Calculated properties

L12 ScIn₃ was studied in DFT (PBEsol), where its volume equals 22.1 Å³ per atom. Measurements on ScIn3 (Pm-3m) find a volume of 22.18 Å³/atom (diffraction).

Within DFT (PBEsol), tetragonal NiZn is found to have a volume of 11.5 Å³ per atom. As measured, it has a volume of 12.19 Å³/atom (diffraction).

Within r2SCAN meta-GGA, hcp Li (space group P63/mmc) is found to have a volume of 21.0 Å³ per atom. In experiments on it, the volume is 21.34 Å³/atom (78 K, diffraction).

K3OI (space group Pm-3m) (at 4 GPa) was studied in PET-OMAD-S (machine-learned potential), where its volume equals 25.2 Å³ per atom. As measured, K3OI (Pm-3m) at ambient pressure has a volume of 29.49 Å³/atom (diffraction).

Within DFT (PBEsol), δ′-LiAl₃ is found to have a volume of 16.0 Å³ per atom.

Within SevenNet-l3i5 (machine-learned potential), TiW₃Al₂C₂ (space group P3m1) is found to have a volume of 13.5 Å³ per atom.

wurtzite CdS was studied in DFT (PBEsol), where its volume equals 24.8 Å³ per atom. In the lab, it shows a volume of 25.12 Å³/atom (diffraction).

TiAl2 (space group P-3m1) was studied in EAM (force field), where its volume equals 17.3 Å³ per atom. Experimentally, TiAl2 (Cmmm) has a volume of 16.09 Å³/atom (diffraction).

Within DFT (PBEsol), AlBPSb (space group P3m1) is found to have a volume of 19.3 Å³ per atom.

Within PET-OMAD-S (machine-learned potential), LiI (space group P63mc) is found to have a volume of 31.8 Å³ per atom. In experiments on LiI (Fm-3m), the volume is 27.00 Å³/atom (diffraction).

Within DFT-LDA, delta-TiH₂ (space group Fm3̄m) is found to have a volume of 6.8 Å³ per atom. Measurements on it find a volume of 7.25 Å³/atom (diffraction).

NaYS₂ (space group R3̄m) (at 1 GPa) was studied in PET-OMAD-S (machine-learned potential), where its volume equals 21.7 Å³ per atom. In the lab, NaYS2 (R-3m) at ambient pressure shows a volume of 22.49 Å³/atom (302 K, diffraction).

Within r2SCAN meta-GGA, InTe (space group Fm-3m) (at 6 GPa) is found to have a volume of 27.3 Å³ per atom. In experiments on InTe (Fm-3m) at ambient pressure, the volume is 29.22 Å³/atom (diffraction).

Within PET-OMat-S (machine-learned potential), HfZrTi₂N₄ (space group P4/mmm) is found to have a volume of 10.9 Å³ per atom.

CuAu-type InGaP₂ (-1% isotropic strain within the (001) plane) was studied in DFT (PBEsol), where its volume equals 22.4 Å³ per atom.

Within PET-OMat-S (machine-learned potential), fluorite-type PtGa₂ (at 2 GPa) is found to have a volume of 17.8 Å³ per atom. Experimentally, PtGa2 (Fm-3m) at ambient pressure has a volume of 17.21 Å³/atom (diffraction).

Within DFT (PBE), Ti₄CN₃ (space group Pm3̄m) is found to have a volume of 9.7 Å³ per atom.

Within PBEsol+D3(BJ), CsAu (space group Pm3̄m) (+1% isotropic strain within the (001) plane) is found to have a volume of 33.2 Å³ per atom. In the lab, unstrained CsAu (Pm-3m) shows a volume of 38.60 Å³/atom (293 K, diffraction).

B1 KF was studied in optB88-vdW, where its volume equals 19.0 Å³ per atom. Measurements on it find a volume of 19.11 Å³/atom (diffraction).

hexagonal PdTe was studied in r2SCAN meta-GGA, where its volume equals 21.7 Å³ per atom. In experiments on it, the volume is 21.17 Å³/atom (diffraction).

Within PET-OMat-S (machine-learned potential), GaInN₂ (space group P3m1) is found to have a volume of 13.9 Å³ per atom.

Within DFT (PBE), AlBP₂ (space group R3m) is found to have a volume of 16.2 Å³ per atom.

Within DFT (PBEsol), sphalerite-type CdTe is found to have a volume of 34.2 Å³ per atom. Measurements on it find a volume of 34.01 Å³/atom (diffraction).

HfSiC₂ (space group P4̄m2) was studied in vdW-DF-cx, where its volume equals 13.1 Å³ per atom.